Computed values

Within vdW-DF-C09, InGa2As3 [P3m1, No. 156] is found to have a V/N of 25.2 Å³/atom.
Within PBE, rhombohedral bismuth is found to have a D_calc of 9.461 g/cm3, an average nearest-neighbor distance of 3.105 Å, an a-axis length of 4.583 Å, a lattice constant c of 12.10 Å and a smallest separation between any bismuth atom and another atom of 3.105 Å. Experimentally, it has a density of 9.7 g/cm³ and a = 4.546, c = 11.862 Å (rhombohedral layered (hexagonal setting), single crystal, 300 K, X-ray diffraction).